Computed values

At the r2SCAN level, Sr₇NdAl₄Ta₄O₂₄ (space group P-43m) shows a ΔHf of -3.3 eV atom⁻¹.
At the r2SCAN level, Ba₃Lu₂WO₉ (space group P-3m1) shows a ΔHf of -3.3 eV atom⁻¹.
According to r²SCAN+rVV10, ZnGaPS (space group R3m) has a ΔHf of -0.7 eV atom⁻¹.
At the r2SCAN level, proustite silver thioarsenite shows a ΔHf of -0.2 eV atom⁻¹. In experiments on it, the formation enthalpy is -111.3 kJ/mol, or -0.1648 eV/atom (powder, 298 K, high-temperature reaction calorimetry).
According to r2SCAN, Ra2CeOsO6 (space group Fm-3m) has a ΔHf of -2.7 eV atom⁻¹.
According to r2SCAN, RuAsP (space group P2₁/c) has a ΔHf of -0.6 eV atom⁻¹.
At the r2SCAN level, L12 FePt3 (space group Pm-3m) shows a ΔHf of -0.3 eV atom⁻¹. In experiments on it, the formation enthalpy is -82.6 kJ/mol (give or take 0.024).
According to r²SCAN+D4, Ge3Sb2Se6 (space group C2/m) has a ΔHf of -0.2 eV atom⁻¹.
At the r²SCAN+U level, Cs₂CeCuF₆ (space group Fm-3m) shows a ΔHf of -3.1 eV atom⁻¹.
At the r²SCAN+rVV10 level, TlGa₃(BO₃)₄ (space group R-3c) shows a ΔHf of -2.2 eV atom⁻¹.
According to r2SCAN, Sr₂ZnO₂Cl₂ (space group I4/mmm) has a ΔHf of -2.6 eV atom⁻¹.
According to r²SCAN+rVV10, Tl2MgS2 (space group Ibam) has a ΔHf of -0.8 eV atom⁻¹.
According to HSE06, calcite calcium carbonate has a ΔHf of -2.4 eV atom⁻¹. When it is measured, the formation enthalpy is -1207.6 kJ/mol (298 K).
According to r2SCAN, Ti₃Co₄Be₇Si (space group R-3m) has a ΔHf of -0.3 eV atom⁻¹.
At the r²SCANh level, Ni₂Pd₅O₁₂ (space group P2/m) shows a ΔHf of -0.6 eV atom⁻¹.
At the r2SCAN level, Sr₃La₃Sc₃Ge₂SiO₁₈ (space group P3) shows a ΔHf of -3.3 eV atom⁻¹.
At the r²SCAN+rVV10 level, ScHfAsP (space group P4/nmm) shows a ΔHf of -1.5 eV atom⁻¹.
According to r2SCAN, La₄Y₂O₉ (space group C2/m) has a ΔHf of -3.7 eV atom⁻¹.
At the r2SCAN level, BaAlSi (space group P4/nmm) shows a ΔHf of -0.4 eV atom⁻¹.
According to PBEsol, Sc₃SbTe (space group Pnma) has a ΔHf of -0.9 eV atom⁻¹.
According to r2SCAN, LaHf₂N₃ (space group P6₃mc) has a ΔHf of -1.8 eV atom⁻¹.
At the r²SCAN+rVV10 level, MgSn₄Se₅ (space group C2/m) shows a ΔHf of -0.6 eV atom⁻¹.
At the r2SCAN level, NaPaO₃ (space group R3c) shows a ΔHf of -3.3 eV atom⁻¹.
According to r2SCAN, Mn₂Co₂Ni₂SnGe (space group P-4m2) has a ΔHf of -0.2 eV atom⁻¹.
At the HSEsol level, PbTi(BO₃)₂ (space group R-3) shows a ΔHf of -2.5 eV atom⁻¹.
According to r2SCAN, trititanium pentoxide (space group C2/m) has a ΔHf of -3.2 eV atom⁻¹. When it is measured, the formation enthalpy is -2461 kJ/mol.
According to LDA, Ni8P (space group Cmmm) has a ΔHf of -0.2 eV atom⁻¹.
According to r2SCAN, ReOs₃Ir₃H₆ (space group P6₃/m) has a ΔHf of 0.4 eV atom⁻¹.
According to r2SCAN, Li₂LaBC₂ (space group I4/mmm) has a ΔHf of -0.2 eV atom⁻¹.
At the r2SCAN level, gallium antimonate (space group P2₁/c) shows a ΔHf of -1.8 eV atom⁻¹.
At the r²SCAN+rVV10 level, Pr₁₂In₅As₉ (space group P31m) shows a ΔHf of -1.4 eV atom⁻¹.
At the r²SCAN+U level, Ca₄NdV₃O₁₃ (space group P-3) shows a ΔHf of -3.1 eV atom⁻¹.